[DFT-r2SCAN] Nb2W3MoC6 [Pmm2, orthorhombic], neutral V_C (site 3 of 6), 48-atom supercell: mean outward relaxation of the nearest neighbours around the defect = 0.025 Å, largest host-atom relaxation distance = 0.053 Å
[r2SCAN+D3(BJ)-ATM] CaCu2Al [P63/mmc], (10-10) surface, 3.6 Å film: surface energy per unit area = 1.6 J m-2
[HSE06+D3(BJ)] NiPdF10 [P-1]: largest local spin magnetic moment μ_spin = 0.970 Bohr magnetons
[HSEsol] Cu2CdSiS2Te2 [Fmm2, orthorhombic], (110) face, film thickness 14.4 Å: VBM depth below vacuum = 5.6 eV
[DFT-r2SCAN] YOs2Si2 [I4/mmm, tetragonal], (100) face, film thickness 6.2 Å: work function φ = 4.5 eV
[HLE17] RuPS [P2_1/c, monoclinic]: calculated VBM–CBM gap = 0.6 eV
[DFT-r2SCAN] CaFe2Al3 [Cmcm], neutral N interstitial, 24-atom cell, from the pure elements (remark: doubtful: it includes the strain energy of another functional's geometry): formation energy E_f = -1.4 eV
[r2SCAN+D3(BJ)-ATM] MgTe [F-43m], Zr substituting for Mg, 1 in 16: calculated widest DOS gap near the Fermi level E_F = 2.157 eV, calculated E_LUMO − E_HOMO = 0.831 eV [expt.: undoped MgTe (F-43m): band gap 3.5 eV (quoted in the Experimental column of Table 1)]
[HISS+SOC] LaAuIn, thin (001)-oriented layer, film thickness ~12 Å, plane indexed on the ordered lattice, Sr replacing the outermost La atoms: density of states within about 0.2 eV of the Fermi energy = 0.564 states/eV per atom
[r2SCAN+D4] InGaS2 [P6_3mc, hexagonal], 2D slab, 2 monolayers (remark: doubtful): electron affinity = 4.8 eV
[DFT-HSE06] CdZn3Se2Te2 [Amm2, orthorhombic]: calculated widest DOS gap near the Fermi level E_F = 1.528 eV, calculated E_LUMO − E_HOMO = 1.528 eV
[DFT-r2SCAN] Ru2Cu7Al3 [P3m1], neutral Cu vacancy (next to 4 Al, 7 Cu and 3 Ru), 36-atom cell: mean outward relaxation of the nearest neighbours around the defect = -0.170 Å, largest host-atom relaxation distance = 2.206 Å
[r2SCAN+rVV10] Tl2CuNiF6 [P4/mmm, tetragonal], neutral V_F (next to 1 Cu and 1 Ni), 30-atom cell, chemical potentials of the pure elements (remark: not the ground state): formation energy E_f = 3.4 eV
[WC] Ag4Al [I4/m, tetragonal], (110) face, film thickness 9.0 Å (remark: doubtful: it includes the strain energy of another functional's geometry): surface energy per unit area = 1.3 J m-2
[DFT-r2SCAN] Rh3Cu [I4/mmm, tetragonal], neutral Cu_Rh (site 1 of 2), Cu-rich limit, 32-atom supercell: formation energy E_f = 0.5 eV
[optB88-vdW] HfGaS [P4/nmm, tetragonal], neutral V_Hf, 24-atom supercell: density of states within about 0.4 eV of the Fermi energy = 0.469 states/eV per atom
[DFT-r2SCAN] Zr2O [P4_2/mnm, tetragonal], (001) face, film thickness 4.9 Å: density of states within about 0.2 eV of the Fermi energy = 0.664 states/eV per atom
[DFT-PBEsol] VW2Si6 [I4/mmm, tetragonal]: density of states within about 0.4 eV of the Fermi energy = 0.258 states/eV per atom
[DFT-PBEsol] Ru3Ga2Al [Cmmm], (010) surface, 19.0 Å film: work function φ = 4.8 eV
[r2SCAN+D3(BJ)] Cu3Nb2O8 [P-1, triclinic], (001) face, film thickness 17.3 Å (remark: not the ground state; doubtful: it includes the strain energy of another functional's geometry): surface energy per unit area = 1.2 J m-2
[DFT (LDA)] LaNiP [P6_3/mmc, hexagonal], Se_P, 1 in every 12 substituted (remark: doubtful: it includes the strain energy of another functional's geometry): ΔE_sub = -0.1 eV
[DFT (LDA)] FeCo4, (0001) film, about 8 Å thick ({111} on the underlying cubic axes): work function φ = 4.6 eV
[r2SCAN+D3(BJ)] Pd2ZnIn [Fm-3m, cubic], (110) face, film thickness 4.4 Å: density of states within about 0.2 eV of the Fermi energy = 0.421 states/eV per atom
[PET-OMAD-S (machine-learned potential)] LiLuTe2 [R-3m, rhombohedral]: lowest zone-center optical phonon frequency (negative if imaginary) = 83.54 cm-1